Simulation summary

We ran PET-OMAD-S (machine-learned potential) on PtBe5 (space group F-43m) (remark: without LO-TO splitting) and found that its top zone-centre optical mode is 880 cm^-1. We ran LDA on AlB2-type YB2 (remark: without LO-TO splitting) and found that its top zone-centre optical mode is 639 cm^-1. When ordered Mg0.5Cd0.5Ag (space group Fm-3m) is calculated with GGA-PBEsol (remark: without LO-TO splitting), the top zone-centre optical mode is 217 cm^-1. We ran LDA on hcp Ag (P = 3 GPa) (remark: without LO-TO splitting) and found that its top zone-centre optical mode is 218 cm^-1. We ran r²SCAN on TiCu2Al (space group P4mm) (remark: without LO-TO splitting) and found that its top zone-centre optical mode is 315 cm^-1. As measured, Ge (diamond, Fd-3m) at ambient pressure has a highest zone-centre phonon of 300.7 cm⁻¹ (single crystal, 298 K, Raman scattering). We ran GGA-PBEsol on Ge (P = 4.5 GPa) (remark: without LO-TO splitting) and found that its top zone-centre optical mode is 306 cm^-1. When Rh2CaP2 (space group I4/mmm) is calculated with GGA-PBEsol (remark: without LO-TO splitting), the top zone-centre optical mode is 424 cm^-1. We ran GGA-PBEsol on fluorite-type In2Au (P = 2 GPa) (remark: without LO-TO splitting) and found that its top zone-centre optical mode is 129 cm^-1. When FeSi (cubic B20, P213) at ambient pressure is measured, the highest zone-centre phonon is 454 cm⁻¹ (single crystal, 4 K, far-infrared reflectivity). When epsilon-FeSi (space group P213) (at 4 GPa) is calculated with GGA-PBEsol (remark: without LO-TO splitting), the top zone-centre optical mode is 493 cm^-1. We ran GGA-PBEsol on SnPbSe2 (space group R-3m) (remark: without LO-TO splitting) and found that its top zone-centre optical mode is 142 cm^-1. When CuYAs2 (space group P4/nmm) is calculated with GGA-PBEsol (remark: without LO-TO splitting), the top zone-centre optical mode is 224 cm^-1. When B1 ZrN (biaxial ε_∥ = -1.5%, (001) plane) is calculated with WC (remark: without LO-TO splitting), the top zone-centre optical mode is 545 cm^-1.